TaScO4 (space group P21/c), -2.4% biaxial strain in the (001) plane | optB88-vdW | calculated electronic band gap 3.90 eV
PdPt3Si4 (space group Pm), +0.75% uniaxial strain along [100] | PBE | calculated electronic band gap 0.00 eV
VTa3O10 (space group Pm), +1% uniaxial strain along [100] | GLLB-SC | calculated electronic band gap 2.88 eV
BN (space group Fmm2), -2% uniaxial strain along [010] | PBE0 | calculated electronic band gap 5.33 eV; vs measured: unstrained BN (phase not stated): band gap = 6.0 eV (indirect)
Ge2Sb2Te5 (space group Cm) | PBEsol | calculated electronic band gap 0.00 eV; vs measured: Ge2Sb2Te5 (hexagonal): optical gap = 0.5 eV (indirect, r = 2, approximate, Tauc plot)
AlInCu2Se4 (space group I-4), +3% uniaxial strain along [100] | r2SCANh | calculated electronic band gap 1.31 eV
Cu5Ni (space group C2/m), +1% biaxial strain in the (001) plane | WC | calculated electronic band gap 0.00 eV
cubic HfPbO3 | AM05 | calculated electronic band gap 2.45 eV; vs measured: HfPbO3 (perovskite, Pbam): band gap = 3.4 eV (optical measurement)